Calculated properties

crystal  symmetry  system  functional  remark  calculated band gap [eV]  lab value
KNa₂CdH₅  Immm  -  AM05  -  0.84  -
Ti₂CuAl  P4/mmm  -  HSE03  -  0.00  -
Hg₃As₂I₂  C2/m  pressurized to 2 GPa  HSE06+D3(BJ)  -  0.00  -
YAgPb₂S₄  P2/m  -  DFT (PBEsol)  -  0.83  -
AgAl₇  Cmmm  -  hybrid DFT (HSE06)  -  0.00  -
Li₂GaScO₄  I4̄  at the lattice parameters of Li₂GaAlO₄  hybrid DFT (HSE06)  -  6.33  -
InAl2N3  P3m1  -  hybrid DFT (HSE06)  -  2.14  -
ScHfRhZn  P4mm  -  hybrid DFT (HSE06)  -  0.00  -
ilmenite CdSnO₃  R3̄  -  hybrid DFT (HSE06)  -  2.80  band gap = 3.07 eV (ilmenite)
Ga5P2AsBi2  C2  -  optB86b-vdW  -  0.00  -
wurtz-stannite MgCu₂SiSe₄  -  -2.4% uniaxial deformation along [010]  hybrid DFT (HSE06)  -  2.15  -
Hg₃SSe₂  Cc  -  optB88-vdW  -  0.00  -
CoFBr  P2₁/m  at the lattice parameters of CoFCl  r2SCAN+rVV10  -  1.08  -
As2Se3  P-3m1  -  r2SCAN+rVV10  -  0.65  As2Se3 (amorphous): optical gap = 1.8 eV (approximate)
BaEu₄Cd  P4/mmm  -  hybrid DFT (HSE06)  doubtful: it relaxed to a cell whose proportions differ from the given one's by over 8%  0.00  -
LaGaSe₂  Pm  -  rev-vdW-DF2+U  -  0.36  -
PbHgSTe  Pmm2  at the lattice parameters of CdHgSTe  DFT (PBEsol)  -  0.40  -
CuAgB₂S₄  I4̄  -  r2SCANh  -  2.81  -
SnHgSe₂  R3m  -  DFT (PBEsol)  -  0.00  -
CrB-type YSi  -  -  r2SCAN+rVV10+SOC  -  0.00  band gap = 0 eV (metallic, no gap)
CdAsSe3  R-3  -  DFT (LDA)  -  0.69  -
CsRbHCl  R3m  +0.8% biaxial strain in the (0001) plane  evGW0@r2SCAN  -  6.15  -
2H-SnS₂  P3̄m1  +3.6% [0001]/[112̄0] shear strain  DFT (LDA)  -  1.21  unstrained SnS2 (CdI2 type, P-3m1): band gap = 2.22 eV (single crystal, 300 K, indirect, allowed transitions, optical absorption)
NaLaHfO₄  P4/nmm  at the lattice parameters of NaLaTiO₄  DFT (PBEsol)  -  3.13  -
ordered Al₀.₅Ga₀.₅N  P4/mmm  SL with (m, n) = (3, 3)  TASK  -  2.95  -
ZnHgSSe  Cc  -  r2SCANh  -  1.23  -
BaCd₃Se₄  P6₃/mmc  at the lattice parameters of BaCa₃Se₄  hybrid DFT (HSE06)  -  1.18  -
C2BiO3  C2/m  -1.6% biaxial strain in the (100) plane  TASK  -  2.98  -
Rb2P5N  Fmmm  -  DFT (PBEsol)  -  0.48  -
ZnV₂O₆  C2  biaxial ε_∥ = -0.75%, (100) plane  B3LYP  -  4.39  unstrained ZnV2O6 (C2/m): band gap = 2.09 eV (powder, diffuse reflectance)
VNi2Al  Fm-3m  -  HISS  -  0.00  band gap = 0 eV (Heusler, a metal, no gap)
Zn₃CdSSe₂Te  Cm  -  hybrid DFT (HSE06)  -  1.77  -